| Crystal | Space group | Case | Functional | Computed electronic band gap [eV] | lab value |
|---|---|---|---|---|---|
| Cd3ZnTe2Se2 | Pm | - | PBE+D4 | 0.39 | - |
| barium zirconate | P4mm | in the unit cell of PbZrO3 | DFT-r2SCAN | 3.64 | unstrained BaZrO3 (cubic perovskite, Pm-3m): band gap = 4.74 eV (UV-visible transmittance) |
| HfZrN | Cmmm | -1% uniaxial strain along [010] | optB86b-vdW | 0.00 | - |
| Mo2V2Ge3Si5 | Amm2 | in the unit cell of Nb2Mo2Ge3Si5 | revTPSS | 0.00 | - |
| GaZnPS | R3m | (0001) plane strained biaxially by -1.5% | GW (G0W0 from PBE) | 2.64 | - |
| Ti3Ta2Ru4Cu | P4mm | +1.6% biaxial strain in the (001) plane | DFT-PBEsol | 0.00 | - |
| Hf2W2S7Se | Pm | - | r2SCAN+D3(BJ) | 0.00 | - |
| RhCuAl4 | P4/mmm | - | revPBE | 0.00 | - |
| titanium molybdenum sulfide TiMoS4 | - | 2D sheet | DFT (LDA) | 0.00 | - |
| YAlO3 | R32 | -3% uniaxial strain along [0001] | DFT-PBE | 4.04 | - |
| Al2Ga2SbPAs2 | Aem2 | - | DFT-HSE06 | 1.47 | - |
| Ga4S3Te3 | Immm | - | DFT-PBE | 0.00 | - |
| hafnium vanadium nitride Hf2V3N5 | R-3m | (0001) plane strained biaxially by +0.8% | LAK | 0.00 | - |
| hafnium zirconium selenide HfZrSe4 | - | 2D sheet | SCAN | 0.85 | - |
| NaNbO3 | Pm-3m | - | LAK | 2.25 | optical gap = 3.29 eV (cubic, powder, polymerised gel synthesis, UV-visible absorption) |
| scandium aluminate | R-3c | at 15 GPa | PBEsol0 | 6.65 | - |